First-principles data

Task: estimate the PBE+U result for KZnLaH6 (space group P3m1).
Answer: electron effective mass 0.56 m_e

Q: What does PW91 give for AsAlO3 (space group R3m) (P = 4.5 GPa)?
A: The electron effective mass is 0.71 m_e.

Q: What does LDA give for Zn3CTe (space group Pmmm) (P = 16 GPa)?
A: The near-Fermi-level density of states (DOS, window half-width ≈ 0.2 eV) is 0.196 states/eV per atom.

Task: estimate the EAM (force field) result for Pt (space group Im-3m).
Answer: V/N 15.0 Å³/atom
In the lab, Pt (Fm-3m) shows a volume of 15.09 Å³/atom (diffraction).

Q: What does PET-OMAD-S (machine-learned potential) give for PbHf2W2S6 (space group P4/mmm) (remark: without LO-TO splitting)?
A: The top zone-centre optical mode is 389 1/cm.

Task: estimate the MACE-MPA-0 (machine-learned potential) result for Ba2ZrSnO6 (space group Fm-3m).
Answer: polycrystalline longitudinal sound velocity 6.263 km/s, transverse sound velocity vt of the polycrystalline aggregate 3.605 km/s and Debye temperature from elastic constants 483.3 K

Task: estimate the PBE result for HfZr3N4 (space group Cmmm) (biaxial ε∥ = +0.8%, (010) plane).
Answer: distance from zirconium to the furthest atom in its first coordination sphere 2.347 angstrom and perpendicular strain ε⊥ along the (010) normal -0.306 %

Q: What does rVV10 give for zinc oxide (ZnO) (space group P4/mmm)?
A: The V/N is 14.4 Å³/atom.
Measurements on ZnO (P63mc) find a volume of 11.90 Å³/atom (293 K, diffraction).